ZnO (zinc oxide) (space group P4$_{2}$/mnm), +2.4% uniaxial strain along [001] by rigid-ion Morse (force field) => volume 12.1 Å³ per atom; vs experiment: unstrained ZnO (P63mc): volume = 11.90 Å³/atom (293 K, diffraction)
B2NP (space group P3m1), +1.5% biaxial strain in the (11-20) plane by PBEsol => volume 8.9 Å³ per atom
TiSiC$_{2}$ (space group P$\bar{4}$m2), at 3 GPa by PBEsol => volume 11.4 Å³ per atom
ordered CdS$_{0.25}$Se$_{0.25}$Te$_{0.5}$ (space group R3m), +0.5% biaxial strain in the (0001) plane by PET-MAD-S 1.6 (machine-learned potential) => volume 31.1 Å³ per atom
zinc-blende Si$_{0.5}$Ge$_{0.5}$ (space group F$\bar{4}$3m), +0.5% uniaxial strain along [110] by r2SCAN => volume 21.4 Å³ per atom
MgCdZn5Se7 (space group R3m) by r2SCAN => volume 24.0 Å³ per atom
ordered In$_{0.2}$Ga$_{0.4}$Al$_{0.4}$P (space group I$\bar{4}$m2) by MS-B86bl => volume 21.8 Å³ per atom
Ti$_{6}$PdCd (space group Pm$\bar{3}$) by rVV10 => volume 17.1 Å³ per atom
HfWSi (space group Pnma) by r2SCAN+SOC => volume 16.4 Å³ per atom
CaCu$_{2}$Se$_{2}$ (space group P$\bar{3}$m1) by r2SCAN+SOC => volume 19.5 Å³ per atom
In4AlGaN6 (space group Pm), -1% uniaxial strain along [100] by GFN1-xTB (tight binding) => volume 15.5 Å³ per atom
Ta$_{2}$Si (ditantalum silicide) (space group I4/mcm) by SevenNet-l3i5 (machine-learned potential) => volume 16.3 Å³ per atom